Q: What does r2SCAN meta-GGA give for trigonal Al3AsSb2 (P3m1, No. 156) (at 2 GPa)?
A: The V/N is 26.4 Å³ per atom.

Task: estimate the MACE-MPA-0 (machine-learned potential) result for tetragonal Al4Ga2CuY (P4/mmm, No. 123).
Answer: V/N 17.8 Å³ per atom

Task: estimate the DFT (PBEsol) result for tetragonal Cu3Nb (I4/mmm, No. 139).
Answer: V/N 12.9 Å³ per atom

Task: estimate the DFT (PBEsol) result for GaAl5SbAs5 (P3m1) (-1.5% biaxial strain in the (0001) plane).
Answer: V/N 23.3 Å³ per atom

Task: estimate the PET-MAD-S 1.6 (machine-learned potential) result for orthorhombic GaY2Si2 (Immm, No. 71).
Answer: V/N 20.4 Å³ per atom

Q: What does mBEEF give for CsInCl2 (R-3m)?
A: The V/N is 39.3 Å³ per atom.

Task: estimate the r²SCAN+D3(BJ)-ATM result for rhombohedral Ga3In2P4Sb (R3m, No. 160) (-0.8% biaxial strain in the (0001) plane).
Answer: V/N 23.6 Å³ per atom

Task: estimate the r2SCAN meta-GGA result for monoclinic ordered Si0.5Ge0.125Sn0.375 (Cm, No. 8) (-1% uniaxial strain along [100]).
Answer: V/N 25.4 Å³ per atom

Task: estimate the r²SCAN+D3(BJ) result for Zr4Te3Se (I4mm).
Answer: V/N 24.1 Å³ per atom

Q: What does DFT-LDA give for rhombohedral ordered GeSe0.5Te0.5 (R3m, No. 160)?
A: The V/N is 25.1 Å³ per atom.

Q: What does optPBE-vdW give for tetragonal ZnCdMg2O4 (P-4m2, No. 115) (-1% uniaxial strain along [001])?
A: The V/N is 13.3 Å³ per atom.

Task: estimate the r2SCAN meta-GGA result for tetragonal FeN (I4/mmm, No. 139).
Answer: V/N 8.9 Å³ per atom
In the lab, FeN (F-43m) shows a volume of 9.99 Å³/atom (diffraction).

Task: estimate the OFR2 result for orthorhombic Pd3Ni3Ti2 (C222, No. 21).
Answer: V/N 13.1 Å³ per atom

Q: What does TM give for cubic Ni2Zr (Fd-3m, No. 227)?
A: The V/N is 13.7 Å³ per atom.
Experimentally, it has a volume of 13.84 Å³/atom (diffraction).

Q: What does r2SCAN meta-GGA give for monoclinic Al3InN3P (Pm, No. 6) (-2.25% biaxial strain in the (001) plane)?
A: The V/N is 13.3 Å³ per atom.

Q: What does vdW-DF-cx give for trigonal Ir2PdSi2 (P-3m1, No. 164)?
A: The V/N is 14.6 Å³ per atom.

Q: What does r²SCAN+SOC give for tetragonal PdPt4MgSb (P4/mmm, No. 123)?
A: The V/N is 16.9 Å³ per atom.

Q: What does r²SCAN+D4 give for orthorhombic Cd4Zn2MgO7 (Imm2, No. 44)?
A: The V/N is 14.1 Å³ per atom.

Q: What does DFT (PBEsol) give for orthorhombic GeTiO4 (Cmmm, No. 65)?
A: The V/N is 9.9 Å³ per atom.

Task: estimate the rVV10 result for rhombohedral Sb2Se2Te (R3m, No. 160).
Answer: V/N 30.1 Å³ per atom
In the lab, Sb2Se2Te (R3m) shows a volume of 28.79 Å³/atom (diffraction).

Task: estimate the HSE06 hybrid DFT result for HfTaGe (Ima2).
Answer: V/N 17.9 Å³ per atom

Task: estimate the HSE06 hybrid DFT result for tetragonal Ni4Mo (I4/m, No. 87).
Answer: V/N 11.2 Å³ per atom
Experiment gives it a volume of 11.66 Å³/atom (diffraction).

Task: estimate the PBE0 result for tetragonal GaCd2AgSe4 (I-42m, No. 121).
Answer: V/N 27.0 Å³ per atom

Q: What does r2SCAN meta-GGA give for monoclinic Nb2Cu4TlKS8 (Pm, No. 6)?
A: The V/N is 23.5 Å³ per atom.